Ge2V2Te5 (P3m1)
functional: rVV10
total magnetic moment per atom: 0.49 Bohr magnetons per atom

CoPtPdNi (No. 65)
functional: GGA-PBE
total magnetic moment per atom: 0.80 Bohr magnetons per atom

nichromite (NiCr2O4), (001) in-plane biaxial strain of +1.5%
functional: r²SCAN
total magnetic moment per atom: 0.57 Bohr magnetons per atom
measured: unstrained NiCr2O4 (spinel, Fd-3m): saturation moment per atom 0.043 μB

CrMnB4 (No. 47), with the lattice vectors of NbMnB4
functional: GGA-PBEsol
total magnetic moment per atom: 0.25 Bohr magnetons per atom

alpha-Cr2O3, (11-20) in-plane biaxial strain of +1%
functional: GGA-PBE
total magnetic moment per atom: 0.00 Bohr magnetons per atom

WCrCN (No. 119)
functional: r²SCAN
total magnetic moment per atom: 0.62 Bohr magnetons per atom

MgMnF4 (No. 65)
functional: GGA-PBE
total magnetic moment per atom: 0.83 Bohr magnetons per atom

CdCl2-type CoCl2 (No. 166), +1.6% uniaxial deformation along [11-20], cell otherwise fixed
functional: r²SCAN+rVV10
total magnetic moment per atom: 1.00 Bohr magnetons per atom

La2TiFeO6 (No. 123), pressure: 5 GPa
functional: GGA-PBEsol
remark: doubtful
total magnetic moment per atom: 0.14 Bohr magnetons per atom

FeCoAgPb (No. 216), pressure: 6 GPa
functional: GGA-PBEsol
total magnetic moment per atom: 1.04 Bohr magnetons per atom

MnFePt3Ni3 (No. 99)
functional: PW91
total magnetic moment per atom: 1.16 Bohr magnetons per atom

Li2MnV3O8 (No. 166), pressure: 2 GPa
functional: AM05+U
total magnetic moment per atom: 0.57 Bohr magnetons per atom

HfMoCl6 (P312), at 3 GPa
functional: r²SCAN
total magnetic moment per atom: 0.25 Bohr magnetons per atom

Mn2FeNi3 (Pmmm), +6.75% shear strain between [010] and [100]
functional: LAK
total magnetic moment per atom: 2.09 Bohr magnetons per atom

ordered Sr0.5Ba0.5RuO3 (No. 123)
functional: GGA-PBEsol
remark: doubtful
total magnetic moment per atom: 0.34 Bohr magnetons per atom

Ni2CN (No. 123), with the lattice vectors of V2CN
functional: LDA
total magnetic moment per atom: 0.00 Bohr magnetons per atom

Ni2Ga4O9 (No. 55)
functional: PBE+U
total magnetic moment per atom: 0.13 Bohr magnetons per atom

MgFeO2 (C2/m)
functional: HSEsol
remark: not the ground state
total magnetic moment per atom: 0.00 Bohr magnetons per atom

VFe (No. 221), with the lattice vectors of VRu
functional: LDA
total magnetic moment per atom: 0.40 Bohr magnetons per atom
measured: unstrained VFe (Pm-3m): net moment 0.41 μB/atom (roughly)

ordered CrSe0.5Te0.5 (No. 164)
functional: SCAN
total magnetic moment per atom: 2.00 Bohr magnetons per atom

TiVFe2 (No. 123), uniaxially strained by +3.6% along [001]
functional: GGA-PBE
total magnetic moment per atom: 0.18 Bohr magnetons per atom

MnFe2Pt3Ni6 (No. 25), (100) in-plane biaxial strain of +1.2%
functional: GGA-PBEsol
total magnetic moment per atom: 1.19 Bohr magnetons per atom

CoCu (No. 187), with the lattice vectors of CoPd
functional: r²SCAN
total magnetic moment per atom: 0.92 Bohr magnetons per atom

Na5CoF8 (No. 166)
functional: r²SCAN
total magnetic moment per atom: 0.29 Bohr magnetons per atom

Sr2ZrVO6 (P4/mmm), +4.5% biaxial strain in the (001) plane, other dimensions held
functional: GGA-PBE
total magnetic moment per atom: 0.10 Bohr magnetons per atom

NbV3O8 (No. 65)
functional: optB88-vdW+U
total magnetic moment per atom: 0.33 Bohr magnetons per atom

CoSe (No. 194), with the lattice vectors of TiSe
functional: GGA-PBEsol
total magnetic moment per atom: 0.44 Bohr magnetons per atom

MnFePtNi (No. 47)
functional: r²SCAN
remark: not the ground state
total magnetic moment per atom: 1.88 Bohr magnetons per atom

TiV3O6 (R3), +1% biaxial strain in the (0001) plane, other dimensions held
functional: r²SCAN
total magnetic moment per atom: 0.15 Bohr magnetons per atom

Sr2Cu3O4Br2 (No. 139), +1% uniaxial deformation along [001], cell otherwise fixed
functional: r²SCAN
total magnetic moment per atom: 0.09 Bohr magnetons per atom

CaFeGa4 (Pmma)
functional: GGA-PBE
total magnetic moment per atom: 0.12 Bohr magnetons per atom

AgCrS2 (No. 160), +2% uniaxial deformation along [0001], cell otherwise fixed
functional: r²SCAN
total magnetic moment per atom: 0.75 Bohr magnetons per atom